formula & space group & system & theory & magnetic moment per atom [μ_B/atom] & observed \\
\hline
Mn2AlSi & I4/mmm & spins ferromagnetic & r²SCAN-L & 1.04 & - \\
LiMnSbO & Pmma & - & r²SCAN & 0.00 & - \\
Mn$_2$Cu$_9$Sb (manganese copper antimonide) & P4/mmm & P = 1.5 GPa & PBEsol+SOC & 0.69 & - \\
Co$_3$Mn intermetallic & P$\bar{6}$m2 & with the lattice vectors of Co$_3$Pt & r²SCAN+rVV10 & 2.24 & unstrained Co0.75Mn0.25 (alloy, Fm-3m): saturation moment per atom 0.5 μB (magnetisation) \\
NaTbO$_2$ (sodium terbium oxide) & R$\bar{3}$m & - & r²SCAN & 1.50 & - \\
CeCuHf2N4 & Cmcm & +2.4% biaxial strain in the (001) plane & PBEsol & 0.06 & - \\
CdCr2VO6 & R3 & +3% uniaxial strain along [11-20] & HSE06 & 0.70 & - \\
NbTaCr2C4 & R-3m & - & HLE17 & 0.61 & - \\